Simulation summary

crystal; symmetry; system; method; calculated band gap Eg [eV]; lab value
Ge3Si5; #35; +1.6% strain applied along the [010] axis; AM05; 0.35; -
GeS; #160; -; HSE06+SOC; 0.72; GeS (orthorhombic, Pnma): band gap 1.74 eV (4.2 K)
GeSiO4; F-43m; at 1.5 GPa; GW (G₀W₀@LDA); 7.76; -
BaCaTi2O6; #123; -; r2SCAN meta-GGA; 2.24; -
TaMo3S5Se3; Pm; -0.75% uniaxial strain along [001]; PBE+D3(BJ); 0.00; -
ZrSe2; #164; -; mBJ; 0.42; band gap 1.2 eV
BN; P63/mmc; -; rVV10; 3.58; band gap 6.0 eV (hexagonal, direct)
Sn4S7Se; #160; -; HSEsol; 1.69; -
Ga3AlN4; #215; -1% strain applied along the [111] axis; PBE+SOC; 2.23; Ga3AlN4 (alloy, P63mc): band gap 3.95 eV (film, 106 nm, 300 K, spectroscopic ellipsometry)
MnPS3; #12; +0.8% (001) biaxial strain; HSE06 hybrid DFT; 2.78; unstrained MnPS3 (C2/m): band gap 3.0 eV
Ta3Nb2N5; #38; +0.5% (001) biaxial strain; optB88-vdW; 0.00; -
GeSi5N8; #6; +3% uniaxial deformation along [010], cell otherwise fixed; HSE06@PBE; 4.91; -
CrSeO4; #15; at the lattice parameters of PdSeO4; DFT (PBEsol); 0.55; -
hexagonal Li3Sb; #194; at the lattice parameters of Li3Bi; HSE06@PBE; 1.06; unstrained Li3Sb (α, Na3As type, P63/mmc): band gap 1.0 eV (thermal gap, approximate)
chalcopyrite ZnSnAs2; -; -; PBE0; 1.25; band gap 0.73 eV
PbSi7C8; #6; -; HSE06@PBE; 1.80; -